Simulation summary

Compound & Space group & Case & Theory & Remark & Result & lab value \\
\hline
ordered Mg0.375Zn0.625O & Cm & neutral Mg-on-Zn antisite (site 1 of 4), 32-atom cell, μi = μi(pure element) & PBEsol & doubtful: it includes the strain energy of another functional's geometry & formation enthalpy -2.25 eV & - \\
Mn1 Pt1 S1 Se3 & - & 2D form & PBE+U & doubtful: it includes the strain energy of another functional's geometry & alloy formation energy referenced to the corresponding MnPtS4 and MnPtSe4 sheets 3.145 meV per atom & - \\
As2 O6 Pb1 & P-31m & - & PBE & - & cell length a 4.976 Å; lattice parameter c 5.561 Å; density 6.309 g/cc; ⟨dNN⟩ 1.952 Å; avg. distance from As to its 6 NNs 1.873 Å & a = 4.87, c = 5.49 Å (PbSb2O6 type), density 6.42 g/cm³ (288 K) \\
ordered Sc0.5In0.5N (110) surface & P4/mmm & 6.8-Å-thick slab & rSCAN & doubtful: it includes the strain energy of another functional's geometry & surface energy 1.08 J m⁻² & - \\
titanium monosilicide (TiSi) & - & (010)-oriented film, ~13 Å thick, outermost Ti replaced by Hf & PBE & - & workfunction 3.38 eV & - \\
ordered Sb2S1.5Se1.5 & Pm & As at the Se position (site 3 of 6), 16.7% As-doped & rev-vdW-DF2 & - & calculated largest eigenvalue gap in the neighborhood of the Fermi level 0.466 eV; calculated occupied-unoccupied gap 0.000 eV & Sb2S1.5Se1.5 (alloy, Pnma): band gap 1.33 eV (nanostructure, optical absorption) \\
ordered Mo0.5W0.5N & P-6m2 & Sn at the Mo position (site 1 of 2), 16.7% Sn-doped & LDA & - & density of states within about 0.4 eV of the Fermi energy 0.476 states/eV per atom & - \\
ordered MnSi0.5Ge0.5 (001) surface & P2_1 & 13.8-Å-thick slab & r2SCAN & - & density of states within about 0.2 eV of the Fermi energy 0.391 states/eV per atom; spin polarization ratio near the Fermi energy -32.77 %; maximum site-projected spin moment 3.317 μ_B & - \\
monoclinic GaAlO3 (100) surface & - & 5.9-Å-thick slab & PBEsol & - & electron affinity χ 4.09 eV & - \\
1T-niobium(IV) sulfide & - & neutral vacancy on the Nb sublattice, (0001)-oriented, in-plane biaxial strain of +1%, supercell size 27 atoms & r2SCAN+rVV10 & - & density of states within about 0.4 eV of the Fermi energy 0.361 states/eV per atom & - \\
S1 Se2 Sn3 (10-10) surface & P-3m1 & 14.4-Å-thick slab & PBEsol & - & valence band maximum below the vacuum level 4.47 eV & - \\
rh-diindium trioxide (0001) surface & - & 4.9-Å-thick slab & PBEsol+D3(BJ) & - & calculated minimum vertical band gap 1.215 eV & bulk In2O3 (cubic, Ia-3): band gap 2.8 eV (direct) \\